Computed values

| Formula | Space group | System | Functional | Remark | Result | lab value |
|---|---|---|---|---|---|---|
| InAl2N3 | I-4m2 | -0.5% biaxial strain in the (001) plane | r2SCAN | - | unit-cell parameter a 3.211 Å; lattice constant c 13.86 Å; calculated density 4.898 g cm⁻³; mean nearest-neighbour distance 1.942 Å; shortest In–X distance (X in the first shell) 2.133 Å; distance from In to its farthest first-shell neighbor 2.133 Å | - |
| Li2TiF6 | P-31m, No. 162 | - | r²SCAN+D3(BJ) | - | static dielectric constant ε_0 10 | - |
| BaSrCa3Te5 | Cm | - | r2SCAN | - | orientationally averaged effective hole mass (harmonic average) 0.377 m_0; arithmetic mean of the Voigt and Reuss shear moduli 22.80 GPa; E_VRH 56.53 GPa; Γ-point frequency of the computational cell's topmost phonon branch 185.2 cm-1; E_mix (ref. BaCa4Te5 and BaSr4Te5, both C2/m) 5.579 meV per atom; ν_H 0.240 | - |
| Al5P2As3 | I-4m2, No. 119 | - | LDA | - | formation enthalpy -0.5 eV/atom | - |
| SnS | Cmc21, No. 36 | -3% biaxial strain in the (001) plane | r²SCAN+rVV10 | - | computed direct band gap 1.446 eV | unstrained SnS (alpha-SnS, orthorhombic Pnma): smallest direct gap 1.39 eV (single crystal, 27 K, spectroscopic ellipsometry) |
| Zr2MoAg | P4/mmm, No. 123 | - | PBEsol | - | lowest optical phonon frequency at Γ (imaginary shown as negative) 99.16 cm-1; ρ_ph(300 K) in the ab plane 30.05 μΩ·cm; phonon-limited electrical resistivity ρ_c at 300 K 21.95 μΩ·cm; electron-phonon interaction constant lambda 0.560; electronic MFP λ_e (T = 300 K) 4.481 nm | - |
| TiZr2Al | I4/mmm | on the lattice of ScZr2Al | HSE06 | - | computed E_gap 0.0 eV | - |
| TeSe3O12 | P2 | +4.5% shear strain between [001] and [010] | PBEsol | without LO-TO splitting | highest Γ-point phonon frequency 733 cm-1 | - |